First-principles data

WSSe [P-3m1, No. 164], +1.5% [11-20] uniaxial strain, lateral dimensions fixed
functional: GFN1-xTB (tight binding)
remark: without LO-TO splitting
highest phonon wavenumber at q = 0 (without LO–TO splitting): 422 cm^-1
experiment: WSSe (Janus 2H-type monolayer, P3m1): highest zone-centre phonon 420 cm⁻¹ (monolayer, 298 K, Raman)